[SevenNet-l3i5 (machine-learned potential)] Fe3Co4Ga2 (#164) (remark: without LO-TO splitting): ω_max(Γ) = 235 cm^-1
[rVV10] RhCuF6 (#8) (remark: doubtful): formation energy per atom = -1.56 eV atom⁻¹
[PET-MAD-S 1.6 (machine-learned potential)] Nb2WAl (#123): G_VRH = 68.29 GPa, modulus of elasticity (Hill average) = 179.7 GPa, single-crystal elastic constant C11 = 252.5 GPa, single-crystal elastic constant C12 = 117.3 GPa, single-crystal elastic constant C13 = 127.2 GPa, single-crystal elastic constant C33 = 218.1 GPa
[PBEsol] Ag2GeS3 (#9): minimum first-shell coordination distance d_min of Ag = 2.464 angstrom, first-shell Ag bond distance (max.) = 2.547 angstrom
[r2SCAN] NaLaIn2I6 (#146): harmonic mean of the directional hole effective masses = 1.355 m_e
[PBEsol] ZnV2O4 (I41/amd), +3% biaxial strain in the (100) plane: N(E) within ~0.4 eV of EF = 0.654 states/eV per atom, largest atomic spin magnetic moment = 1.607 μ_B, strain energy = 17.01 meV atom⁻¹, mean in-plane stress σ∥ (positive = tensile) = 8.919 GPa [measured: unstrained ZnV2O4 (I41/amd): ordered moment = 0.65 μB (for V, 1.8 K, neutron powder diffraction)]
[HSE06+D3] C38H52N2S2 (P-1): calculated direct gap Eg,dir = 2.571 eV
[mBEEF] MoCo4Ga3 (#139) (remark: doubtful: it includes the strain energy of another functional's geometry): formation energy per atom = -0.29 eV atom⁻¹
[PBEsol] MgLa3Ru (Pm-3m): atomic volume = 32.5 Å³/atom
[HSE06] CdSn2S3 (Cmcm) (remark: doubtful: it includes the strain energy of another functional's geometry): energy relative to the I4/mmm ordering = 7.283 meV atom⁻¹
[PBEsol] CsAlS2 (R-3m): lowest Γ-point phonon frequency excluding acoustic modes (imaginary reported as negative) = 70.32 cm^-1
[vdW-DF2] Fe13CoIr2 (P4/mmm): net magnetization = 2.05 Bohr magnetons per atom
[r2SCAN] CaSbO3 (#148) (remark: doubtful): harmonic mean of the directional hole effective masses = 1.369 m_e
[vdW-DF2] Ti5V (Amm2): N(E) within ~0.2 eV of EF = 1.323 states/eV per atom
[PBEsol] Zr6Zn7 (#166): atomic volume = 17.2 Å³/atom
[HSE06] Sc3NiZn2 (#164), at 9 gigapascals: N(E) within ~0.2 eV of EF = 0.450 states/eV per atom